Computed values

florenskyite (TiFeP) | r²SCAN | transport spin polarization: 0.0 % | min. plasma freq. over all directions: 1.91 eV | largest principal plasma frequency: 2.40 eV | ρ × λ: 22.7 10⁻¹⁶ Ω m² | ρ0λ along the optimal transport axis: 19.1 10⁻¹⁶ Ω m² | highest ρλ among the transport axes: 28.9 10⁻¹⁶ Ω m²
Ba1 Hg1 O2 (P6₃22, hexagonal) | r²SCAN with independent particles and HSE06's gap, at long wavelengths | long-wavelength birefringence in the independent-particle approximation: 0.176 | index of refraction n(λ → ∞) at the independent-particle level: 2.00
Po1 S2 (P3̄m1, trigonal) | r²SCAN+D4 | E_form: -0.07 eV per atom
Pd1 Th2 (I4/mcm, tetragonal) | r²SCAN | ħω_p (r²SCAN): 3.85 eV | r2SCAN square-wire resistivity ρ (w = 8 nm, T = 300 K): 64.3 μΩ·cm | r2SCAN electron-phonon resistivity at 77 K in the Ziman approximation: 11.49 μΩ·cm | temperature coefficient of resistivity (TCR) due to electron-phonon scattering at 300 K, calculated with r2SCAN: 0.34 % per K | Drude momentum relaxation time at T = 300 K calculated with r²SCAN: 6.5 fs | resistivity anisotropy ρ_max/ρ_min (r2SCAN): 1.06
B1 P1 Rh2 Sr1 (P4/nmm, tetragonal) | r²SCAN | E_form: -0.85 eV per atom
Al4 Cu5 Si1 (C2/m, monoclinic) | r²SCAN | computed band gap: 0.00 eV
dipotassium dimolybdate (P1̄, triclinic) | r²SCAN | volume per atom: 16.0 Å^3/atom; vs measured: volume 15.79 Å³/atom (diffraction)
Li1 Mg1 Si1 (P6̄2m, hexagonal) | r²SCAN | E_form: -0.15 eV per atom